First-principles data

Formula & Space group & Functional & Atomic volume [Å^3/atom] & lab value \\
\hline
CaMg7Cd8Te8Se8 & P1 & HSEsol & 30.4 & - \\
hexagonal TiTe (titanium(II) telluride) & #194 & r²SCAN & 23.2 & volume 20.34 Å³/atom (diffraction) \\
triclinic SnNi$_{16}$Si$_{15}$O$_{48}$ & #1 & r2SCAN+U & 10.9 & - \\
triclinic CoFe$_9$Tc$_3$ & #1 & r²SCAN & 12.4 & - \\
Ce5Zr3O16 & C222 & r2SCAN+rVV10 & 12.6 & - \\
tetragonal AlNaSe$_2$ & #122 & r2SCAN+rVV10 & 25.5 & AlNaSe2 (C2/c): volume 24.88 Å³/atom (diffraction) \\
triclinic NaAg$_7$Hf$_4$P$_8$O$_{32}$ & #1 & r2SCANh & 14.2 & - \\
tetragonal CrNa$_4$O$_5$ & #79 & r2SCAN+U & 11.9 & - \\
CsBaBi & Pnma & r2SCAN+rVV10 & 49.3 & - \\
Ca8Al8O19 & Cm & HSE06 & 11.6 & - \\
L12 Zn$_3$Nb & #221 & r2SCAN+rVV10 & 14.7 & volume 15.22 Å³/atom (diffraction) \\
Pb2MnTeO6 & Fm-3m & r2SCAN+U & 13.3 & - \\